Simulation summary

Crystal	Symmetry	observed	Theory	Volume [Å³/atom]
SrAg2F4	Cmmm	-	r²SCAN	15.0
Zr3NiIr2GaAl2	Amm2	-	r²SCAN	16.8
C17H15N5O2	P1	volume = 9.47 Å³/atom (120 K, diffraction)	r²SCAN+rVV10	9.1
AgCoCrF6	P-31c	-	r²SCAN+U	13.8
Cu2In2O5	P2/c	Cu2In2O5 (Pna21): volume = 11.85 Å³/atom (diffraction)	r²SCAN	11.9
Tl2SbI5	C2/m	-	r²SCAN+rVV10	43.2
Rb2SmAcTe4	P2/m	-	r²SCAN+rVV10	40.5
TlAuUSe3	Cmcm	-	r²SCAN+rVV10	26.5
ScTiRh4Al2	P4/mmm	-	r²SCAN	14.4
ScVO2Cl2	Pmm2	-	r²SCAN+U+rVV10	17.4
CaLa2PdIn3Ge2	Amm2	-	r²SCAN	24.5
TiPtZn2	P21/m	-	r²SCAN	14.8
AuGaAl	P42/mmc	-	r²SCAN	18.3
CrPt4Cu3	I4/mmm	-	r²SCAN	13.7
Zr2RuZn	P4/mmm	-	r²SCAN	17.9
Ta7In	Cmmm	-	r²SCAN	18.4
CuAu5Zn8	I-4	-	r²SCAN	15.9
Cs3PuNb2O8	P-3m1	-	r²SCAN+U	21.2
LaAuSnTe3	Cmcm	-	r²SCAN+rVV10	30.7
Y3RhPt2ZnSn2	Amm2	-	r²SCAN	20.7
CdMn2(P2O7)2	P-1	-	r²SCAN+U	11.9
BiReO4	Cmcm	volume = 13.20 Å³/atom (diffraction)	r²SCAN	13.3
Tl4AgSn3Br12	Im-3m	-	r²SCAN+rVV10	34.6
Hf2Rh5P	Pbam	-	r²SCAN	14.8
Rb3Bi2USe6	C2/m	-	r²SCAN+rVV10	31.9
La3Tl	Pm-3m	volume = 33.75 Å³/atom (diffraction)	r²SCAN	32.7
Ca2Zn3InGa4	P-4m2	-	r²SCAN	19.8
Hf5Zr2N2	C2/m	-	r²SCAN	18.2
monoclinic EuNbO4	-	-	r²SCAN	12.8
CrSiS3	R-3	-	r²SCAN+rVV10	18.9
CsTlBr4	P212121	-	r²SCAN+rVV10	36.8
Mn2Pd8In	C2/m	-	r²SCAN	15.3